Simulation summary

Task: estimate the DFT-PBE result for Ti$_{5}$CN$_{4}$ [R$\bar{3}$m] (+2% equibiaxial strain in (0001)).
Answer: density of states within about 0.2 eV of the Fermi level 0.388 states/eV per atom

Q: What does DFT-PBE give for TlAgSe$_{2}$ [P3m1]?
A: The density of states within about 0.2 eV of the Fermi level is 0.306 states/eV per atom, the mean Fermi velocity is 2.490 10⁵ m/s, the shear modulus (Hill average) is 9.39 GPa, the Young's modulus (Hill average) is 26.05 GPa, the elastic constant C11 is 55.32 GPa and the elastic constant C12 is 38.93 GPa.

In the lab, FePt (P4/mmm) shows an ordered moment of 2.8 μB (for Fe, by neutron diffraction, on a bulk sample).
Task: estimate the DFT-PBEsol result for L10 FePt.
Answer: density of states within about 0.2 eV of the Fermi level 0.644 states/eV per atom, mean Fermi velocity 5.069 10⁵ m/s, spin polarisation near the Fermi level -35.52 % and largest spin moment on one atom 2.851 μB

Q: What does DFT-PBEsol give for a sheet of BAs (remark: without LO-TO splitting)?
A: The highest zone-center phonon is 832 cm-1.

Task: estimate the PBE+U result for NiLa$_{2}$SrO$_{5}$ [I4/mcm].
Answer: volume 15 Å³/atom

Q: What does GFN1-xTB (tight binding) give for ReMo$_{3}$Se$_{8}$ [Pmm2] (remark: doubtful: it relaxed to a cell whose proportions differ from the given one's by over 8%)?
A: The bulk modulus is 42 GPa.

Task: estimate the rev-vdW-DF2 result for BiSb3Se3Te3 [R3m] (at 4.5 GPa).
Answer: volume 28 Å³/atom

Q: What does DFT-r2SCAN give for Al$_{3}$GaN$_{4}$ [P3m1] (+1.6% [0001] uniaxial strain)?
A: The energy relative to the unstrained cell is 2.997 meV/atom and the uniaxial stress, positive in tension is 5.787 GPa.

Experiment gives LaScO3 (Pnma) a band gap of 6.0 eV (onset of optical conductivity).
Task: estimate the DFT-HSE06 result for lanthanum scandium oxide (LaScO$_{3}$) [P6$_{3}$/mmc].
Answer: calculated smallest direct gap 5.045 eV

Task: estimate the DFT-PBEsol result for zinc tin nitride (ZnSnN$_{2}$) [P3m1].
Answer: lowest optical phonon at the zone centre (negative if imaginary) 90.30 cm⁻¹

Task: estimate the SevenNet-0 (machine-learned potential) result for CuRh$_{2}$Mo$_{2}$ [I4mm] (remark: without LO-TO splitting).
Answer: highest zone-center phonon 236 cm-1

In experiments on PtSi (Pnma), a = 5.577, b = 3.587, c = 5.916 Å (diffraction, on the paper's own axes) and the density is 12.4 g/cm³ (orthorhombic, 298 K).
Task: estimate the DFT-PBE result for MnP-type platinum monosilicide.
Answer: lattice constant a 5.657 Å, lattice constant b 3.635 Å, lattice constant c 5.978 Å, density 12.06 g/cm³, mean distance to the nearest neighbour 2.437 Å and shortest distance from Si to its first shell of neighbours 2.437 Å